| crystal | space group | system | expt. | method | result |
|---|---|---|---|---|---|
| Cl2H7O5P3 | P1 | - | - | r²SCAN+D3 | D_calc 1.77 g/cm^3 |
| Ge3Nb2Ti3 | P6_3/mcm | - | - | r²SCAN | E_f -0.6 eV atom⁻¹ |
| Tl2OCl3 | P-3m1 | - | - | vdW-DF3-opt2 | magnetization M 0.0 μB/atom |
| CCl2N2S2 | Pbca | - | - | r²SCAN+D4 | D_calc 2.14 g/cm^3; energy relative to competing phases 223 meV per atom |
| lanarkite-type O5Pb2Se | - | - | - | an optimally tuned hybrid (PBE-based, with a spin-orbit correction) | min. direct gap minus E_g (optimally tuned hybrid DFT) 0.32 eV |
| ClF3Tc | P-4c2 | - | - | r²SCAN | V/N 19 A^3/atom |
| KWSbO6 | Ima2 | - | KWSbO6 (pyrochlore-related, Fd-3m): density = 5.4886 g/cm³ (powder, calculated from X-ray cell) | r²SCAN | D_calc 5.35 g/cm^3; energy relative to competing phases -27 meV per atom; cohesive energy (E_coh) 5.23 eV atom⁻¹ |
| Br3RbTi | P6_3/mmc | - | - | r²SCAN+rVV10 | computed E_g 0.8 eV |
| CoF3 | I4/mcm | - | - | a study of an altermagnet's splitting in HSE06 (with r²SCAN+U's k-mesh correction) | mean AM spin splitting at the HSE06 level 0.071 eV |
| MgAl2S4 | R-3m | - | MgAl2S4 (Pnma): volume = 19.10 Å³/atom (diffraction) | r²SCAN+rVV10 | V/N 21 A^3/atom |
| Be3NbNi2 | P6/mmm | temperature: 1600 | - | PET-MAD, by classical dynamics at 300 K | coefficient of linear thermal expansion (CLTE) at 300 K from MD simulations using a universal machine-learning potential 10.6 10⁻⁶/K |
| B2HgS4 | P-1 | - | - | HSE | computed E_g 3.6 eV |
| CaMnO3 | Pnma | - | - | r²SCAN+U | D_calc 4.61 g/cm^3 |
| NiO3Sr | Pnma | - | - | r²SCAN | V/N 12 A^3/atom |
| Cs3FeI2Se2 | Immm | - | - | r²SCAN+rVV10 | D_calc 4.13 g/cm^3; energy relative to competing phases 26 meV per atom; cohesive energy (E_coh) 3.31 eV atom⁻¹ |
| PS6Tl3 | P1 | - | - | r²SCAN | O2 uptake by weight in the first reaction step 5.7 % |